DFT results

Formula; Space group; System; experiment; Method; Remark; Work function [eV]
B₂CoNi; P2₁/m; (001)-oriented surface, 5.3 Å film; -; PBEsol; -; 4.69
B₄Fe₂Mo; Immm; (001)-oriented surface, 18.8 Å film; -; PBEsol; -; 4.68
Li; -; (110)-oriented slab, about 7 Å thick, with Ca for the outermost Li; -; PBE; -; 3.54
1T-Nb2CS2; P-3m1; sheet, 1 layer; -; LDA; -; 5.79
NbS₂Se₂W; Cm; atomically thin sheet, 1 layer; -; r²SCAN+D3(BJ); doubtful; 5.55
Cu2STe; P4mm; sheet, 3 layers; -; PBE+D3(BJ); doubtful; 4.82
Ni2GeSi; P21/m; (001) surface, 5.7 Å film; -; PBEsol; -; 4.37
Al₂Nb₃Ru₆Ti; P-3m1; (10-10)-oriented surface, 11.3 Å film; -; r2SCAN; -; 3.88
WC-type NNb; -; (11-20)-oriented surface, 8.8 Å film; NNb (phase not stated): work function 3.92 eV; PBE; -; 4.06
BiSb; P2/c; (001) surface, 12.8 Å film; -; PBE; doubtful; 4.04
1T-PtSe₂; -; atomically thin sheet, 3 layers; -; PBE; -; 4.71
AsClNaTi; R3m; (11-20)-oriented surface, 5.2 Å film; -; LDA; -; 3.98
AlBaHSi; P3m1; (11-20)-oriented surface, 6.5 Å film; -; PBE; -; 3.82
FeMgO₂; R-3m; (11-20)-oriented surface, 4.4 Å film; -; PBEsol; -; 3.23
FeCu3; P4/mmm; (110) surface, 5.4 Å film; -; LDA; -; 4.50
As₂LiSn₂; -; (11-20)-oriented slab, about 8 Å thick, with Ga for the outermost Sn; -; PBE; -; 4.43
HfTe₄V; P2/m; atomically thin sheet, 2 layers; -; LDA; -; 5.08
BiNa; -; (110)-oriented slab, about 12 Å thick ({100} on the underlying cubic axes); -; PW91; -; 3.20
graphite (C); P6₃/mmc; atomically thin sheet, 1 layer; C (graphene, P63/mmc): work function 4.6 eV (monolayer); r2SCAN; doubtful; 4.30
NiAs-type CrSb; P6₃/mmc; (11-20)-oriented surface, 8.0 Å film; -; revPBE; -; 4.35
HLiO; -; neutral lithium monovacancy in a sheet, 24-atom cell; -; revPBE; -; 4.91
GeSiTi; P2₁/c; (010)-oriented surface, 7.3 Å film; -; PBE; -; 3.81
α-C₂La; -; (001)-oriented surface, 16.3 Å film; -; LDA; -; 4.33
ordered Ba₀.₅Sr₀.₅; Cmmm; (010)-oriented surface, 10.1 Å film; -; revPBE+D3(BJ); -; 2.45